Crystal, Space group, System, Theory, Remark, Result, experimental value
rhombohedral F6 Pb1 Zn1, R3̄, uniaxial strain ∥ [11̄00]: +3%, SOGGA, -, volume 14.4 Å³/atom, unstrained F6 Pb1 Zn1 (R-3): volume 13.86 Å³/atom (diffraction)
rhombohedral Ge4 N8 Pb1 Si1, R3m, -, hybrid DFT (HSE06), -, calculated Eg^dir 1.990 eV, -
monoclinic In3 N6 Sc2 Y1, C2/m, -, vdW-DF-cx, doubtful: it includes the strain energy of another functional's geometry, enthalpy of formation -0.96 eV atom⁻¹, -
D019 MoCo₃, -, -, WC, -, calculated band-gap energy 0.00 eV, -
GaAl3Sb3As, R3m, -, LAK, -, enthalpy of formation -0.30 eV atom⁻¹, -
trigonal K3 O9 P1 Ta2, P3̄m1, -, DFT-PBEsol, -, C33 393.4 GPa; C44 149.1 GPa; Poisson's ratio (Hill) 0.223; longitudinal wave speed cL in a polycrystal 7.863 km/s; S-wave velocity of the polycrystalline material 4.694 km/s; ΘD (elastic) 692.6 K, -
stannite-type Cu₂CdSnTe₄, -, -, vdW-DF2, -, enthalpy of formation -0.24 eV atom⁻¹, -
Mg3Cd2O5, I4/mmm, -, DFT-PBEsol, -, lowest ω_opt(Γ) (< 0 if imaginary) 76.14 cm⁻¹; mean κ_lat (T = 300 K) 5.942 W m⁻¹ K⁻¹; lattice contribution to the thermal conductivity normal to the c axis at room temperature 6.974 W m⁻¹ K⁻¹; directionally averaged lattice thermal conductivity at room temperature without isotope scattering 6.015 W m⁻¹ K⁻¹, -
rhombohedral Au1 La1 Pd1 Zn1, R3m, cell parameters taken from LaPdCuZn, MS2, -, density of electronic states g(E) within roughly 0.2 eV on either side of the Fermi level 0.482 states/eV per atom; average vF 5.808 10⁵ m/s, -
Mg2CdHgTe4, P3m1, +2% biaxial strain in the (0001) plane, WC, -, "E_strained − E_unstrained 5.255 meV/atom; average in-plane normal stress (+ tensile, − compressive) 1.283 GPa", -
tetragonal Al2 As3 Ga4 P3, P4̄m2, uniaxial strain ∥ [100]: +4.5%, DFT-PBEsol, -, calculated band-gap energy 0.88 eV, -
tetragonal As1 Ga1 S4, I4̄, -, PET-MAD-S 1.6+D3(BJ) (machine-learned potential), -, volume 23.4 Å³/atom, -
ZnCdGeSe4, I-4, -, PET-MAD-S 1.6 (machine-learned potential), -, volume 26.6 Å³/atom, -
cubic Ba2 La1 O6 Sb1, Fm3̄m, -, optB88-vdW, -, volume 16.5 Å³/atom, -
tetragonal ordered Hg₀.₅Cd₀.₂₅Zn₀.₂₅Te, I4̄, -, DFT (r2SCAN), -, harmonic average of the effective mass of holes over crystal directions 0.093 m_e, -
cubic Cu1 In2 Pd1, Fm3̄m, -, RPA@r2SCAN, -, enthalpy of formation -0.28 eV atom⁻¹, -